compound & symmetry & system & method & remark & result & expt. \\
\hline
titanium disulfide (TiS$_2$) & P-3m1 & (0001) biaxial strain, ε$_∥$ = +2.4%, ε$_⊥$ = 0 & LDA (VWN) & doubtful & density of states within about 0.2 eV of the Fermi energy 0.176 states/eV per atom & - \\
InGaSb$_2$ & P3m1 & - & DFT-PBEsol & - & lowest zone-centre optic mode frequency (negative when imaginary) 30.78 cm^-1 & - \\
Ag$_3$Zn & Pm-3m & - & LAK & - & V/N 18.3 Å3/atom & - \\
CoNi$_4$Cu$_5$ & P-6m2 & biaxially strained by +1.5% in the (0001) plane & DFT-PBEsol & - & unit cell dimension a 2.503 Å; lattice constant c 20.35 Å; theoretical density 9.197 g/cc; mean distance to the closest neighbouring atom 2.493 Å; shortest Cu–neighbor distance in the first coordination shell 2.491 Å; longest Cu–neighbour distance in the first coordination sphere 2.513 Å & - \\
ZrTi$_3$O$_8$ & C222 & biaxially strained by +0.8% in the (010) plane & GFN1-xTB (tight binding) & doubtful & effective mass of electrons 1.28 m0 & - \\
CoRuSi$_4$ & P4/mmm & - & SevenNet-0 (machine-learned potential) & - & elastic stiffness constant C$_{11}$ 136.9 GPa; elastic stiffness constant C$_{12}$ 166.0 GPa; elastic stiffness constant C$_{13}$ 162.6 GPa; elastic stiffness constant C$_{33}$ 256.8 GPa; elastic stiffness constant C$_{44}$ 37.08 GPa & - \\
CaMn$_2$Sb$_2$ & P-3m1 & biaxially strained by -2.4% in the (0001) plane & DFT-PBE & - & net magnetization 0.00 μB/atom & - \\
SnHfS$_4$ & - & atomically thin sheet & HSE06@PBE & - & IP 7.13 eV & - \\
YGaO3 & P3m1 & - & MACE-MPA-0+D3(BJ) (machine-learned potential) & - & K$_0$ 97 GPa & - \\
Ga$_3$Al$_4$NAs$_6$ & R3m & - & PET-OMAD-S+D3(BJ) (machine-learned potential) & without LO-TO splitting & highest optical phonon frequency at Γ 589 cm^-1 & - \\
B2 AgCd & - & - & DFT-PBEsol & - & V/N 18.2 Å3/atom & volume = 18.46 Å³/atom (diffraction) \\
Sn$_4$C$_3$Ge & P3m1 & - & DFT-r2SCAN & doubtful: it includes the strain energy of another functional's geometry & heat of formation 0.75 eV atom⁻¹ & - \\
luzonite-type InGa$_3$P$_4$ & - & - & DFT (LDA) & - & V/N 20.9 Å3/atom & - \\
PZO (PbZrO$_3$) & P4mm & biaxially strained by -0.75% in the (001) plane & MACE-MPA-0 (machine-learned potential) & - & ΔE vs. the undeformed cell 0.834 meV atom⁻¹; mean in-plane normal stress in the tension-positive convention -1.127 GPa & - \\
Nd$_3$Tl & Pm-3m & - & DFT-PBE & - & V/N 31.0 Å3/atom & volume = 30.03 Å³/atom (diffraction) \\
B2NAs & Cmm2 & - & r2SCAN+D3(BJ) & - & heat of formation 0.01 eV atom⁻¹ & - \\
ZnIn$_2$GeO$_6$ & P-6m2 & - & DFT-PBE & - & Hill shear modulus 40.13 GPa; isotropic Young's modulus in the Voigt–Reuss–Hill (VRH) scheme 108.7 GPa; elastic stiffness constant C$_{11}$ 207.6 GPa; elastic stiffness constant C$_{12}$ 144.0 GPa; elastic stiffness constant C$_{13}$ 95.27 GPa; elastic stiffness constant C$_{33}$ 120.8 GPa & - \\
TiTaC$_2$ & P4/mmm & - & DFT-PBEsol & - & V/N 10.5 Å3/atom & - \\
GdRu4Ga8 & I4/mmm & - & PET-OMat-S (machine-learned potential) & - & elastic stiffness constant C$_{44}$ 62.15 GPa & - \\
BiF3 & Fm-3m & started as Fm-3m & SevenNet-0+D3(BJ) (machine-learned potential) & - & V/N 11.6 Å3/atom & volume = 12.09 Å³/atom (295 K, diffraction) \\
MgCdPb2O4 & Pm & +1.8% shear strain between [001] and [010] & DFT-PBE & without LO-TO splitting & highest optical phonon frequency at Γ 559 cm^-1 & - \\
V3Sb7 & Im-3m & - & SevenNet-0 (machine-learned potential) & - & heat of formation -0.06 eV atom⁻¹ & - \\
K$_2$TaNbO$_6$ & P4mm & biaxially strained by -2% in the (001) plane & DFT-PBE & - & computed direct gap E$_g$,dir 2.513 eV & - \\
YLuAl2O6 & P-3m1 & - & SevenNet-l3i5 (machine-learned potential) & - & heat of formation -3.28 eV atom⁻¹ & - \\